Calculated properties

WGe2 (I4/mmm), +2% biaxial strain in the (001) plane, other dimensions held / HSE06 / theoretical electronic band gap 0.00 eV
BaMgIn2 (Fm-3m) / HSE06 / V/N 30.1 Å³ per atom
ZrAlSe (P4/nmm) / LDA / electronic DOS in a window of about ±0.2 eV centered on the Fermi energy 0.490 states/eV per atom
L12 Fe3Pt (Pm-3m) / PBEsol / E_f -0.03 eV per atom
Lu2BiAsO8 (C2) / r²SCAN / V/N 12.1 Å³ per atom
ZnInGaTe4 (I-4) / PET-OMAD-S (machine-learned potential) / θD^el 192.4 K
Mg2LaCu2 (I4/mmm), on the lattice of Mg2LaPt2 / PBEsol / intrinsic resistivity at 300 K 15.3 μΩ cm
Ni5ZnSe (P4/mmm) / PBEsol / G_VRH 69.35 GPa / polycrystalline Young's modulus (Hill) 184.6 GPa / elastic stiffness c11 249.0 GPa / elastic stiffness c12 141.5 GPa / elastic stiffness c13 159.5 GPa / elastic stiffness c33 221.8 GPa
Mn2Sb (P4/nmm) / PBEsol (remark: not the ground state) / E_f 0.14 eV per atom; vs experimental value: formation enthalpy = -7.8 kcal/mol (298 K)
K2Li4BiSb (Pmm2), -0.75% uniaxial strain along [001] / HSE06 / theoretical electronic band gap 1.10 eV
TiHfSb (I4mm), on the lattice of TiNbSb / PBEsol / intrinsic resistivity at 300 K 35.6 μΩ cm
Hg2Ga2Se3Te (R3m) / r2SCAN+D3(BJ) / E_f -0.23 eV per atom
HfIr2Ga (I4/mmm), -1.6% biaxial strain in the (001) plane / r²SCAN / electronic DOS in a window of about ±0.2 eV centered on the Fermi energy 0.238 states/eV per atom / ⟨vF⟩ 8.944 10⁵ m/s / strain energy 8.730 meV atom⁻¹ / half-trace of the in-plane stress tensor (compression negative) -5.521 GPa
CaFe2Si2 (I4/mmm), +2% uniaxial strain along [100], other dimensions held / PBEsol / electronic DOS in a window of about ±0.2 eV centered on the Fermi energy 0.862 states/eV per atom / spin polarisation of the electronic states near the Fermi level -42.78 % / maximum local spin moment 0.683 Bohr magnetons / strain energy 4.085 meV atom⁻¹ / σ_uniaxial (tensile > 0) 4.140 GPa
Ta3Mo2Co (P4/mmm) / HSE06 / electronic DOS in a window of about ±0.2 eV centered on the Fermi energy 0.556 states/eV per atom / G_VRH 63.34 GPa / polycrystalline Young's modulus (Hill) 174.6 GPa / elastic stiffness c11 398.2 GPa / elastic stiffness c12 190.2 GPa / elastic stiffness c13 138.2 GPa
scheelite ZrGeO4, +1.6% biaxial strain in the (100) plane / HSE06 (remark: without LO-TO splitting) / highest phonon wavenumber at q = 0 (without LO–TO splitting) 795 cm⁻¹; vs experimental value: unstrained ZrGeO4 (I41/a): highest zone-centre phonon = 802 cm⁻¹ (powder, Raman spectroscopy)
CdBiSbF8 (Cm) / HSE06+D3(BJ) / V/N 15.5 Å³ per atom
Fr4K2IBr5 (Cm) / PBEsol / isotropic aggregate VS 1.111 km/s / θD^el 103.4 K
Na2HfF6 (P-31m) / SCAN0 / theoretical minimum direct band gap 10.93 eV
Y2S2Te (Immm) / SevenNet-l3i5 (machine-learned potential) / V/N 30.7 Å³ per atom
VRu2Mg (Fm-3m), at 10 GPa / PBEsol / lowest optical phonon frequency at Γ (imaginary shown as negative) 179.7 cm⁻¹
Cs2KLaI6 (Fm-3m) / SG4 / V/N 53.5 Å³ per atom
Nb2VRh (P4/mmm) / PBEsol / lowest optical phonon frequency at Γ (imaginary shown as negative) 124.9 cm⁻¹ / e-ph resistivity at 300 K (I ∥ ab) 39.10 μΩ cm / c-axis electron-phonon resistivity at 300 K 63.99 μΩ cm / electron-phonon coupling strength λ 0.731 / electron MFP at 300 K 3.096 nm
CuInSb (P3m1) / WC / electronic DOS in a window of about ±0.2 eV centered on the Fermi energy 0.427 states/eV per atom / ⟨vF⟩ 10.31 10⁵ m/s